Computed values

At the DFT (LDA) level, AlNiCo [#8] (+1% biaxial strain parallel to (001)) shows a net magnetization of 0.1 Bohr magnetons per atom.
At the rev-vdW-DF2 level, monoclinic MnSb2S4 [#12] (+1.5% (001) biaxial strain, out-of-plane dimension fixed) shows a net magnetization of 0.7 Bohr magnetons per atom.
According to DFT (PBEsol), Al12MoCrTi2 [#123] ([100] axis strained by +2.25%, remaining dimensions unchanged) has a net magnetization of 0.1 Bohr magnetons per atom.
At the DFT (PBEsol) level, CoFeK2Se4 [#5] (+2.4% (001) biaxial strain, out-of-plane dimension fixed) shows a net magnetization of 0.1 Bohr magnetons per atom.
According to LDA+U, Fe2ZrWO8 [Amm2] (remark: not the ground state) has a net magnetization of 0.8 Bohr magnetons per atom.
According to DFT (PBE), cubic europium titanate (+1% strain applied along the [110] axis) has a net magnetization of 1.4 Bohr magnetons per atom. When unstrained EuTiO3 (I4/mcm) is measured, the saturation moment per atom is 1.386 μB (powder, in a saturating field, 1.3 K, saturation magnetisation above 1.4 T).
According to PBE+D3(BJ), SbVP2Cl2 [#187] has a net magnetization of 0.0 Bohr magnetons per atom.
According to DFT (PBE), CrZr2HfF12 [#166] (keeping the HfZr2MoF12 lattice) has a net magnetization of 0.3 Bohr magnetons per atom.